{"compound": "CuO", "space_group": "#131", "measured": "CuO (C2/c): volume 10.13 Å³/atom (diffraction)", "method": "DFT (PBE)", "average volume per atom [Å³ per atom]": 11.3}